PBEsol+D3(BJ) run on Ca2BN2Cl (R-3m) finished: calculated E_gap = 2.95 eV [experiment: Ca2BN2Cl (Pnma): band gap = 3.99 eV (powder, diffuse reflectance)]
PBEsol run on MgHgS₂ (magnesium mercury sulfide) (Pmn2₁) finished: formation enthalpy = -0.75 eV atom⁻¹
optPBE-vdW run on AlIn₃GeO₈ (Cm) finished: hole eff. mass (directional harmonic avg.) = 1.791 m₀
PBEsol run on CaB₂HfO₆ (R3̄c), (0001)-plane biaxial strain: -3.6%, cell clamped out of plane finished: strain energy = 32.58 meV per atom, average in-plane stress (tensile positive) = -13.99 GPa
WC run on ScGaAl₂N₄ (scandium gallium aluminum nitride) (P4̄2m) finished: m_e* = 0.30 m₀
DD-r2SCANH+SOC run on Cs₄TlBr₅ (cesium thallium bromide) (I4), (001)-plane biaxial strain: -0.5% finished: calculated E_gap = 6.05 eV
PET-OMAD-S (machine-learned potential) run on Ga₄AsPSb₂ (I4̄), under uniaxial strain of +1.5% in the [100] direction finished: volume per atom = 24.7 A^3/atom
PBEsol run on Ti₂PtNiGe₂ (titanium platinum nickel germanide) (R3m) finished: hole eff. mass (directional harmonic avg.) = 1.028 m₀, G_Hill = 73.43 GPa, modulus of elasticity (Hill average) = 191.4 GPa, single-crystal elastic constant C11 = 263.3 GPa, single-crystal elastic constant C12 = 115.0 GPa
r2SCAN run on La₂Cu₂I (lanthanum copper iodide) (P6̄m2) finished: volume per atom = 27.7 A^3/atom
HSE06 run on Sr-Cu compound Sr₂Cu (I4/mmm) finished: softest optical mode frequency at q = 0 (negative if unstable) = 55.54 cm⁻¹
mBEEF run on La-Au-Zn-Ga compound LaAu₂ZnGa (F222) finished: volume per atom = 20.7 A^3/atom
PBEsol+D3(BJ) run on Ba₂Ga₄SeS₃Te₄ (Pm) (remark: doubtful: it includes the strain energy of another functional's geometry) finished: BaGa₂Se₂Te₂–BaGa₂S₂Te₂ mixing energy (Cccm endmembers as reference) = -0.478 meV per atom
PBEsol run on HgZn2Te3 (C2) finished: softest optical mode frequency at q = 0 (negative if unstable) = 31.57 cm⁻¹
r2SCAN run on Mg-Hf-Au compound MgHf₂Au₃ (P4/mmm) finished: theoretical density = 14.41 g/cc, mean NN distance = 2.895 Å, unit-cell edge length a = 3.175 Å, ⟨d⟩ from the Hf site to its 12 NNs = 3.015 Å
PBEsol run on BaMg (Cmcm) finished: volume per atom = 40.2 A^3/atom
MN15-L run on BaSn₂S₃ (barium tin sulfide) (I4/mmm) finished: hole eff. mass (directional harmonic avg.) = 0.136 m₀
r2SCAN+SOC run on Ta-Mo-W compound Ta₄MoW (Cmmm) finished: density of states within about 0.4 eV of the Fermi energy = 0.928 states/eV per atom, Ta₅W–Mo₅W mixing energy (Cmmm endmembers as reference) = -33.11 meV per atom
r2SCAN+SOC run on Sn3Si4C3 (R3m) finished: formation enthalpy = 0.60 eV atom⁻¹
r2SCAN run on SiC (I2₁2₁2₁) finished: unit-cell edge length a = 4.378 Å, unit-cell parameter b = 4.477 Å, unit cell dimension c = 8.965 Å, theoretical density = 3.031 g/cc, mean NN distance = 1.802 Å [experiment: SiC (hexagonal, P63mc): density = 3.2 g/cm³ (300 K)]
PBEsol run on CdHg₂ZnS₄ (cadmium mercury zinc sulfide) (Amm2) finished: incompressibility = 64 GPa
PBEsol+D3(BJ)+SOC run on SrLu₂S₂H₄ (I4/mmm) finished: volume per atom = 13.5 A^3/atom
HSE06 run on YSe₂ (yttrium selenide) (C2/m) finished: maximum zone-centre vibrational frequency of the computational cell = 298.9 cm⁻¹
HSE06 run on In₂Al₅Sb₄As₃ (R3m), at 1 GPa finished: unit-cell edge length a = 4.279 Å, unit cell dimension c = 73.23 Å, theoretical density = 4.619 g/cc, mean NN distance = 2.553 Å, minimum distance from Sb to its nearest neighbors = 2.633 Å, d_max from Sb to its first coordination shell = 2.809 Å
PBEsol run on Al₅N₄Sb (I4̄m2) finished: formation enthalpy = -0.97 eV atom⁻¹
PET-OMat-S (machine-learned potential) run on BeCd3Te3S (Cm) finished: volume per atom = 29.6 A^3/atom
MEAM (force field) run on PtCu3 (Pm-3m), -1.2% biaxial strain in the (001) plane finished: volume per atom = 12.6 A^3/atom
PET-OMAD-S (machine-learned potential) run on YLu₃Zr₂P₆ (yttrium lutetium zirconium phosphide) (Amm2), (010)-plane biaxial strain: -0.75% finished: softest optical mode frequency at q = 0 (negative if unstable) = 55.86 cm⁻¹
MACE-MPA-0 (machine-learned potential) run on Co-Cu compound CoCu (Amm2) finished: formation enthalpy = 0.15 eV atom⁻¹
CAM-B3LYP run on KNa₂TlBrCl₃ (Pm) finished: softest optical mode frequency at q = 0 (negative if unstable) = 46.96 cm⁻¹
PBEsol run on Al₄NPSb₂ (Pm) finished: calculated E_gap = 0.00 eV
PBEsol run on MgSn₂S₂Se (I4/mmm), same cell size and shape as MgPb₂S₂Se finished: median optical transition energy E_med = 2.559 eV
r2SCAN run on CuNO₃ (R3̄c) finished: softest optical mode frequency at q = 0 (negative if unstable) = 108.3 cm⁻¹